Crystal & Space group & System & Functional & Remark & Result & observed \\
\hline
FeCo & Cmme & (010) surface, 7.9 Å slab & DFT (LDA) & - & computed VBM–CBM gap 0.0 eV & bulk FeCo (phase not stated): band gap 0 eV (metallic, no gap) \\
scheelite-type VLuO₄ & - & point defect Ti_V, 1 in every 4 substituted & vdW-DF2 & - & cell spin magnetic moment 1 Bohr magnetons; largest on-site spin moment 0.126 Bohr magnetons & - \\
InSbSSe₂ & P3m1 & nanosheet, layer number N = 1 & HLE17 & - & CBM effective mass 0.21 m_e & - \\
Al₄Ni₅Sc & P4/mmm & point defect Cu_Ni (14-fold site), 1 in every 20 substituted & rev-vdW-DF2 & - & density of electronic states g(E) within roughly 0.4 eV on either side of the Fermi level 0.490 states/eV per atom & - \\
GdVO4 & I41/a & (001) surface, 8.5 Å film & hybrid DFT (HSE06) & - & largest on-site spin moment 6.846 Bohr magnetons & - \\
D03 Fe₃Ge & - & point defect Sn_Fe (next to 4 Fe and 4 Ge), 1 in every 24 substituted & DFT-PBEsol & - & density of electronic states g(E) within roughly 0.4 eV on either side of the Fermi level 0.857 states/eV per atom; spin polarisation in the vicinity of the Fermi level -10.12 %; cell spin magnetic moment 41.91 Bohr magnetons; largest on-site spin moment 2.558 Bohr magnetons & - \\
InAgMg₂Se₄ & I-42m & - & DFT (r2SCAN) & - & elastic modulus C33 59.67 GPa; elastic modulus C44 22.57 GPa; ν (Hill average) 0.360; v_L (polycrystal) 3.982 km s⁻¹; S-wave velocity of the polycrystalline material 1.862 km s⁻¹; elastic Debye temperature θ_D 207.8 K & - \\
CdSr₂TeO₆ & C2/m & point defect V_O⁰ (4-fold site), 30-atom simulation cell & hybrid DFT (HSE06) & - & computed largest energy gap near the Fermi level 2.682 eV; computed HOMO-LUMO gap 2.682 eV & undoped CdSr2TeO6 (P21/c): band gap 3.8 eV (powder, diffuse reflectance) \\
TiNb₃Hf₂C₆ & C2/m & (110) surface, 9.0 Å slab & DFT (r2SCAN) & - & density of electronic states g(E) within roughly 0.2 eV on either side of the Fermi level 0.255 states/eV per atom & - \\
anti-CdI2-type Ta₂C & - & point defect Ir_Ta, with 5.56% iridium & r²SCAN+SOC & - & density of electronic states g(E) within roughly 0.4 eV on either side of the Fermi level 0.309 states/eV per atom & - \\
Hf₃Co₂Si₄ & C2/m & point defect Co_Si⁰ (3-fold site), relative to the pure elements, supercell of 27 atoms & hybrid DFT (HSE06) & doubtful: it includes the strain energy of another functional's geometry & defect formation enthalpy ΔH_f 1.0 eV & - \\
NiTiSc & P-62m & - & DFT-PBEsol & - & lowest zone-center optical phonon frequency (negative if imaginary) 107.2 cm⁻¹ & - \\
TiNaCs₂F₆ & Fm-3m & - & DFT (r2SCAN) & - & density of electronic states g(E) within roughly 0.4 eV on either side of the Fermi level 0.420 states/eV per atom; spin polarisation in the vicinity of the Fermi level 100 %; largest on-site spin moment 0.905 Bohr magnetons & - \\
Fe4Pt3Ni2 & C2/m & - & BEEF-vdW & doubtful: it includes the strain energy of another functional's geometry & ΔE_f -0.1 eV atom⁻¹ & - \\
Ag2Pd4Al & P1 & - & EAM (force field) & - & mean atomic volume 16 A^3/atom & - \\
Nb₂PdS₂Se₄ & C2/m & nanosheet, layer number N = 1 & rVV10 & - & work function φ 5.5 eV & - \\